C4H5NO2S2 (P212121): calculated and measured properties

Volume
- calculated, r2SCAN+rVV10: 10.63 Å³/atom
- lab: 11.33 Å³/atom (296 K, diffraction)